{"formula": "Na3Ba4SiO", "sg": "I4/mcm", "xc": "r2SCAN+rVV10", "volume [Å³/atom]": 39.4}
{"formula": "Nb20Co3Pt6Al", "sg": "Pm", "xc": "r2SCAN", "volume [Å³/atom]": 16.5}
{"formula": "HfAs2", "sg": "Pnma", "xc": "r2SCAN", "volume [Å³/atom]": 18.8}
{"formula": "NiPt17S36", "sg": "P2/m", "xc": "r2SCAN+rVV10", "volume [Å³/atom]": 18.6}
{"formula": "ZrZnPb", "sg": "No. 194", "xc": "r2SCAN", "volume [Å³/atom]": 20.8}
{"formula": "ZnSnF4", "sg": "No. 15", "xc": "PBEsol", "volume [Å³/atom]": 13.2}
{"formula": "Co5Si", "sg": "No. 164", "xc": "r2SCAN", "volume [Å³/atom]": 10.9}
{"formula": "Ba2Sb", "sg": "No. 139", "xc": "r2SCAN+rVV10", "volume [Å³/atom]": 42.6}
{"formula": "Ni7O8", "sg": "No. 225", "xc": "HSE06", "volume [Å³/atom]": 9.5}
{"formula": "Cd2SF2", "sg": "No. 137", "xc": "r2SCAN+rVV10", "volume [Å³/atom]": 17.9}
{"formula": "Mo3N4", "sg": "No. 166", "xc": "r2SCAN+rVV10", "volume [Å³/atom]": 9.7}
{"formula": "Sn2GeO6", "sg": "No. 150", "xc": "r2SCAN+rVV10", "volume [Å³/atom]": 10.9}
{"formula": "La2Cu3O6", "sg": "No. 65", "xc": "r2SCAN+U+rVV10", "volume [Å³/atom]": 12.7}
{"formula": "KZn2Ta2F15", "sg": "No. 167", "xc": "r2SCAN", "volume [Å³/atom]": 15.1}
{"formula": "Ag2In2HfTiS8", "sg": "P2221", "xc": "r2SCAN+rVV10", "volume [Å³/atom]": 21.5}
{"formula": "BaLa2Ga5", "sg": "No. 166", "xc": "r2SCAN+rVV10", "volume [Å³/atom]": 27.1}
{"formula": "In2SbAs", "sg": "No. 19", "xc": "r2SCAN+rVV10", "volume [Å³/atom]": 30.7}
{"formula": "MgSc6C2O6", "sg": "No. 69", "xc": "r2SCAN", "volume [Å³/atom]": 11.8}
{"formula": "W3MoAs8Te8", "sg": "No. 160", "xc": "optB86b-vdW", "volume [Å³/atom]": 25.2}
{"formula": "IrPt2", "sg": "No. 164", "case": "no spin", "xc": "r2SCAN", "volume [Å³/atom]": 14.9}
{"formula": "Li3Ga3N4", "sg": "No. 160", "xc": "HSE06", "volume [Å³/atom]": 10.0}
{"formula": "BaCoGeO4", "sg": "No. 173", "xc": "r2SCAN+U", "volume [Å³/atom]": 15.8}
{"formula": "MgB7", "sg": "Imma", "xc": "r2SCAN+rVV10", "volume [Å³/atom]": 7.8, "lab value": "volume 7.95 Å³/atom (293 K, diffraction)"}
{"formula": "H2SiCO", "sg": "No. 189", "xc": "r2SCAN+rVV10", "volume [Å³/atom]": 10.0}